Calculated properties

ilmenite-type NiMnO3 (R-3), start: HSE06 by G0W0 from HSE06 → HSE06+G0W0 band gap 3.50 eV, smallest direct QP gap between same-spin bands from one-shot GW on HSE06 3.54 eV, CBM exchange splitting (G0W0, HSE06 starting point) 0.13 eV, exchange splitting of the valence band maximum from G0W0 on top of HSE06 0.04 eV; vs experiment: NiMnO3 (rhombohedral, R-3): band gap 2.2 eV (nanostructure, UV-visible absorption)
CrSb$_{3}$O$_{6}$ (C2) by r2SCAN+U → cell volume per atom 13.3 Å³ per atom
K$_{2}$ZnMnF$_{6}$ (Fm$\bar{3}$m) by r2SCAN → crystal density 3.73 g/cm³, ΔE vs. competing phases 1 meV per atom, crystal binding energy relative to isolated atoms 4.08 eV/atom
BaBiTeS$_{2}$ (P2$_{1}$) by r2SCAN+rVV10 → magnetic moment per atom 0.00 μB per atom
Hg$_{9}$O$_{6}$Br$_{2}$ (P$\bar{1}$) by r2SCAN+D4 → heat of formation -0.35 eV/atom
YNi$_{3}$Sn$_{2}$ (P$\bar{6}$2m) by r2SCAN → cell volume per atom 17.3 Å³ per atom
LaCrSbO6 (C2), bands: pbesol, kelvin: 600 by PBEsol+DMFT on the frontier bands at 600 K → instantaneous local moment √⟨m_z²⟩ from DMFT for the frontier bands 2 μ_B
Eu$_{3}$Au$_{2}$Zn$_{2}$Sb$_{4}$ (P$\bar{3}$m1) by r2SCAN+rVV10 → crystal density 8.45 g/cm³, ΔE vs. competing phases 7 meV per atom, crystal binding energy relative to isolated atoms 3.47 eV/atom, D(E$_{F}$) 0.17 per eV per atom
TlCu2PdO4 (I4/mmm) by r2SCAN+rVV10 → heat of formation -0.74 eV/atom
CsCo2F7 (Pmc21) by r2SCAN+U → calculated electronic band gap 2.48 eV
KMgCr$_{2}$F$_{9}$ (P3m1) by r2SCAN+U → ΔE vs. competing phases 17 meV per atom
Cu$_{2}$CdO$_{4}$ (C2/m) by r2SCAN+rVV10 → calculated minimum direct band gap 0.77 eV
YMnIn (P$\bar{6}$2m) by r2SCAN, by a search for non-collinear orders → total magnetic moment allowing for noncollinear order 0.00 μB per formula unit
YBr (P21/m) by r2SCAN+D4 → maximum local moment m$_{max}$ 0.23 μ_B, magnetisation μ$_{0M}$ 0.00 T, magnitude of the spin polarization at the Fermi level 0.0 %, lowest energy among non-FM spin configurations, referenced to FM -1 meV per magnetic atom
Cr$_{4}$B$_{6}$O$_{15}$ (R3) by r2SCAN+U → maximum local moment m$_{max}$ 2.39 μ_B, magnetisation μ$_{0M}$ 0.00 T, lowest energy among non-FM spin configurations, referenced to FM -32 meV per magnetic atom
NiPd2Te2 (Ibam) by r2SCAN → K$_{0}$ 96 GPa